First-principles data

- rutile germanium dioxide, Pnnm before geometry optimization: GW (G₀W₀@PBE) theoretical Eg 3.30 eV; vs lab value: band gap = 4.68 eV (rutile, 10 K, optical absorption)
- ordered Si2.5Ge0.5N4 [Pm]: HSE06 theoretical Eg 5.66 eV
- HfZrO4 [Cmmm], -3% biaxial strain in the (001) plane: PBE theoretical Eg 3.89 eV
- MnBr2 (manganese(II) bromide) [P-3m1]: LDA (VWN) (remark: not the ground state) theoretical Eg 1.11 eV; vs lab value: MnBr2 (P-3m1): band gap = 4.4 eV (film, 1 layer, 1.7 K, scanning tunnelling spectroscopy)
- Zn3S2Se [Cc], uniaxial strain ε = -1.6% along [100]: LDA theoretical Eg 1.80 eV
- ScGa2AlO6 [R3]: PBE theoretical Eg 3.67 eV
- ordered Sn0.5Ge0.25Si0.25O2 [Pmmm], (100) in-plane biaxial strain of +1%: PBE theoretical Eg 0.86 eV
- In3Al2GaSe6, 2D sheet, constrained to the In3Al2GaS6 lattice: HSE06@PBE theoretical Eg 2.12 eV
- TaMoN2 [P63/mmc], +1.5% biaxial strain in the (10-10) plane, other dimensions held: r²SCAN theoretical Eg 0.00 eV
- ordered Na0.5Li0.5Se [P3m1], constrained to the NaLiS2 lattice: HSEsol theoretical Eg 1.15 eV
- Ti3Co2Ni2Si5 [Pmm2]: r²SCAN theoretical Eg 0.00 eV
- TiCoNi2Al2 [Amm2], +1.6% uniaxial strain along [010]: LDA theoretical Eg 0.00 eV
- B8 magnesium telluride, (10-10) in-plane biaxial strain of +1%: PBEsol theoretical Eg 0.86 eV; vs lab value: unstrained MgTe (F-43m): band gap = 3.6 eV
- Ba2YNbO6 [Fm-3m], -0.5% biaxial strain in the (111) plane: HSE06@PBE theoretical Eg 4.82 eV; vs lab value: unstrained Ba2YNbO6 (Fm-3m): band gap = 3.8 eV (powder, diffuse reflectance)
- ordered MoSe0.5S1.5, 2D sheet, biaxial in-plane strain ε = -1.6%: GFN1-xTB (tight binding) theoretical Eg 1.54 eV
- Mg4TiSnO8 [F-43m]: r²SCAN theoretical Eg 3.72 eV
- ordered Hf0.25Zr0.5Ti0.25O2 [Cm], (010) in-plane biaxial strain of +0.75%: PBEsol theoretical Eg 2.88 eV
- ordered W0.25Mo0.75Se0.5Te1.5 [P3m1], biaxially strained by +2.4% in the (0001) plane, cell otherwise fixed: rVV10 (remark: doubtful: the gap is so narrow that the bands may be crossed or inverted) theoretical Eg 0.07 eV
- CaSnPbCl6 [P312]: HSE06@PBE theoretical Eg 3.74 eV
- ordered Mg0.5Zn0.5O [P3m1], biaxially strained by +1.5% in the (0001) plane, cell otherwise fixed: PBE+D3 theoretical Eg 1.73 eV; vs lab value: Mg0.5Zn0.5O (alloy): band gap = 4.5 eV (film)
- tetragonal perovskite barium titanate: HSE06 theoretical Eg 3.21 eV; vs lab value: band gap = 3.3 eV (perovskite, approximate)
- In2GaP3 [Imm2], -0.8% uniaxial strain along [001]: HSE06@PBE theoretical Eg 1.58 eV
- SbB5P6 [Amm2]: TPSS theoretical Eg 0.00 eV
- MgGeO3 (magnesium metagermanate) [R32]: PBE theoretical Eg 2.73 eV; vs lab value: MgGeO3 (Pbca): optical gap = 5.68 eV (polycrystal, 295 K, diffuse reflectance)